When NiAl (Pm-3m) is measured, the Poisson's ratio is 0.31 (single crystal, aggregate average of measured single-crystal constants). Calculations on nickel monoaluminide (R-3m, No. 166) (input structure in space group C2/m) with PET-OMAD-S (machine-learned potential) yield an elastic tensor component C44 of 56.99 GPa, a ΔE relative to the CuPt-type structure of 0.240 meV/atom, a Voigt-Reuss-Hill Poisson ratio ν_VRH of 0.307, an aggregate compressional wave velocity VP of 6.121 km/s, a transverse wave speed cT in a polycrystalline solid of 3.230 km/s and an elastic Debye temperature θD of 466.7 K.
Calculations on ScPb2SbO6 (Fm-3m) with r2SCAN meta-GGA yield a formation energy of -2.0 eV atom⁻¹.